* TiN (titanium nitride): PBE+D3 G (polycrystalline average) 202 GPa, orientation-averaged Young's modulus 494 GPa, Poisson's ratio (polycrystalline average) 0.223, elastic stiffness constant C11 648 GPa, elastic stiffness constant C12 122 GPa, elastic stiffness constant C13 122 GPa [experiment: shear modulus = 173 GPa (Brillouin scattering), Young's modulus = 350 GPa, Poisson's ratio = 0.19 (cubic), C11 = 631 GPa (cubic), C12 = 171 GPa (cubic)]
* orthorhombic CaZrO3 (Pnma): SCAN G (polycrystalline average) 95.7 GPa, orientation-averaged Young's modulus 241 GPa, Poisson's ratio (polycrystalline average) 0.259, elastic stiffness constant C11 319 GPa, elastic stiffness constant C12 92.3 GPa, elastic stiffness constant C13 123 GPa [experiment: Young's modulus = 180 GPa (ceramic)]
* cubic KF (potassium fluoride) (Fm-3m): PET-OMATPES (a learned potential that was trained on r2SCAN), at its own relaxed structure and not DFT's enthalpy of formation -2.98 eV/atom [experiment: formation enthalpy = -569 kJ/mol, or -2.95 eV/atom (298 K)]
* NiO (Fm-3m), on the r2SCAN+D4 structure: hybrid DFT (HSE06) (remark: on the structure from r²SCAN+D4) electronic contribution to the dielectric constant 5.12 [experiment: electronic permittivity = 5.7 (experimental column of Table I)]
* chalcopyrite ZnSnAs2 (I-42d): HSE06+D3 V/N 24.4 Å³ per atom [experiment: volume = 25.04 Å³/atom (diffraction)]
* monazite-type strontium chromate: rVV10 unit cell dimension a 6.782 Å, b 7.428 Å, unit cell dimension c 8.647 Å, β angle 126.74 degrees [experiment: a = 7.065, b = 7.376, c = 6.741 Å (monazite-type, P21/n setting, powder XRD, on the paper's own axes)]
* hexagonal close-packed zinc: revPBE+D3 G (polycrystalline average) 51.1 GPa, orientation-averaged Young's modulus 129 GPa, Poisson's ratio (polycrystalline average) 0.262, elastic stiffness constant C11 204 GPa, elastic stiffness constant C12 53.6 GPa, elastic stiffness constant C13 67.6 GPa [experiment: shear modulus = 36 GPa (hcp, commercial purity), Young's modulus = 100 GPa (298 K), Poisson's ratio = 0.257 (single crystal, 295 K), C11 = 163.68 GPa (hcp, single crystal, 295 K, adiabatic), C12 = 34.2 GPa (single crystal, 298 K, adiabatic), C13 = 50.1 GPa (single crystal, 298 K, adiabatic)]
* Nb2CAs MAX phase (P63/mmc): HSEsol T_Debye 590 K [experiment: Debye temperature = 520 K (211 MAX phase, calorimetric)]
* CsCl-type cesium bromide (Pm-3m): DFT (r2SCAN) (remark: of the electrons alone, at long wavelengths) n 1.69, optical birefringence 0.000 [experiment: refractive index = 1.67 (at 3000 nm)]
* cubic GdB6 (gadolinium hexaboride) (Pm-3m): PBE0 V/N 9.8 Å³ per atom [experiment: volume = 9.93 Å³/atom (diffraction)]
* 1T-zirconium disulfide: PBEsol, harmonic, on the crystal relaxed again in that (remark: without LO-TO splitting) highest optical phonon frequency at Γ 323 cm-1 [experiment: highest zone-centre phonon = 332.7 cm⁻¹ (1T trigonal (phase I), powder, Raman scattering)]
* andradite (Ca3Fe2Si3O12): revPBE+D3 unit cell dimension a 12.110 Å [experiment: a = 12.048 Å (andradite, synthetic end member)]
* hexagonal Sc-Ga compound Sc5Ga3 (P63/mcm): vdW-DF2 enthalpy of formation -0.43 eV/atom [experiment: formation enthalpy = -475.2 kJ/mol (powder, 298 K, direct synthesis calorimetry)]
* fluorite-type lanthanum dihydride: DFT (r2SCAN) enthalpy of formation -0.74 eV/atom [experiment: formation enthalpy = -208 kJ/mol (roughly)]
* rock-salt rubidium iodide, at the r2SCAN+rVV10 geometry: QSGW computed E_g 7.39 eV [experiment: band gap = 6.1 eV (rocksalt)]
* A15 Mo3Si (Pm-3n): revTPSS G (polycrystalline average) 144 GPa, orientation-averaged Young's modulus 367 GPa, Poisson's ratio (polycrystalline average) 0.273, elastic stiffness constant C11 514 GPa, elastic stiffness constant C12 148 GPa, elastic stiffness constant C13 148 GPa [experiment: Young's modulus = 304.11 GPa, C11 = 505 GPa (single crystal, nanoindentation)]